First-principles data

| crystal | symmetry | system | theory | remark | result | expt. |
|---|---|---|---|---|---|---|
| TlGaSeS | No. 69 | - | DFT (PBE) | - | directionally averaged hole effective mass (harmonic mean) 0.694 mₑ; maximum phonon frequency at Γ (simulation cell) 341.5 1/cm | - |
| NbMo2 | - | (10-10) film, about 12 Å thick ({211} on the underlying cubic axes), with W for the outermost Mo | DFT (LDA) | - | vacuum work function 3.9 eV | - |
| high-temperature tetragonal NbPO5 | - | - | DFT (PBEsol) | - | D_calc 4.016 g/cm3; mean NN distance 1.603 Å; lattice constant a 6.445 Å; c-axis length 4.060 Å; average nearest-neighbor distance around Nb (CN = 6) 1.997 Å | - |
| MgGa2GeN4 | Pmm2 | Bi substituting for Ge, under +2% of biaxial strain in the (001) plane (on the ordered crystal's own axes), 1 in 4 | DFT (PBEsol) | - | substitution energy 3.5 eV | - |
| Li4GeO4 | No. 63 | - | DFT (PBEsol) | - | average volume per atom 10 Å³/atom | volume 9.60 Å³/atom (diffraction) |
| LiZnPS4 | No. 82 | (100) slab, 11.4 Å film | DFT (PBEsol) | - | calculated smallest direct gap 2.695 eV | - |
| zinc-blende BP | - | gallium atom occupying a boron lattice site, 1 in 27 | GFN1-xTB (tight binding) | - | calculated widest DOS gap near the Fermi level EF 1.901 eV; calculated gap between the highest occupied and lowest unoccupied levels 1.901 eV | undoped BP (F-43m): band gap 2.0 eV (300 K) |
| BiSb3STe2Se3 | No. 8 | - | DFT (LDA) | doubtful: it includes the strain energy of another functional's geometry | ΔHf -0.2 eV per atom | - |
| InI | Cmcm | (010) surface, 18.7 Å film | r2SCAN+rVV10+SOC | - | surface energy per unit area 0.2 J/m2 | - |
| MgLa6Al | No. 123 | - | DFT (r2SCAN) | - | electronic DOS in a window of about ±0.4 eV centered on the Fermi energy 1.251 states/eV per atom | - |
| Cu3VSeS3 | No. 160 | - | DFT (PBE) | - | D_calc 4.193 g/cm3; mean NN distance 2.265 Å; lattice constant a 7.839 Å; c-axis length 9.305 Å; average nearest-neighbor distance around S (CN = 4) 2.283 Å; average nearest-neighbor distance around Se (CN = 4) 2.422 Å | - |
| LuTaO4 | No. 13 | (001) slab, 5.2 Å film | HSE06@PBE | - | calculated band gap 5.0 eV | - |
| SrH2 | - | (001) film, about 14 Å thick, with F for the outermost H | PBE+D3(BJ) | - | electron affinity χ 1.0 eV | - |
| ZnSnN2 | No. 160 | (11-20) slab, 6.8 Å film | PBE+D3(BJ) | - | ionization potential (IP) 5.2 eV | - |
| CdZnS2 | No. 156 | (11-20) slab, 5.9 Å film | DFT (PBEsol) | - | calculated band gap 2.2 eV | - |
| Li5Cl3Br2 | No. 166 | - | PET-MAD-S 1.6+D3(BJ) (machine-learned potential) | - | bulk modulus K 34 GPa | - |
| GaAl2P3 | No. 44 | - | PBE+D3 | - | bulk modulus K 85 GPa | - |
| Ga3AlAs4 | No. 115 | mercury atom occupying a gallium lattice site (site 2 of 2), under +1% of biaxial strain in the (001) plane, 1 in 12 | r2SCAN+rVV10 | doubtful: it includes the strain energy of another functional's geometry | substitution energy 1.8 eV | - |
| KYF4 | - | (11-20) film, about 8 Å thick (on the ordered crystal's own axes) | DFT (r2SCAN) | - | electron affinity χ 0.8 eV | - |
| Nb2Mo3 | No. 12 | (100) slab, 19.4 Å film | DFT (PBEsol) | - | vacuum work function 4.1 eV | - |
| beta-Sn | No. 141 | (001) slab, 8.7 Å film | DFT (r2SCAN) | - | vacuum work function 4.1 eV | Sn (I41/amd): work function 4.43 eV (contact potential difference) |
| VSb2 | I4/mcm | - | DFT (PBEsol) | - | ΔHf -0.1 eV per atom | - |
| MnP2GeSe6 | No. 5 | sheet, 2 layers | DFT (LDA) | - | ionization potential (IP) 5.1 eV | - |
| HfZr2TiSi4 | Pm | - | PW91 | - | electronic DOS in a window of about ±0.4 eV centered on the Fermi energy 0.351 states/eV per atom | - |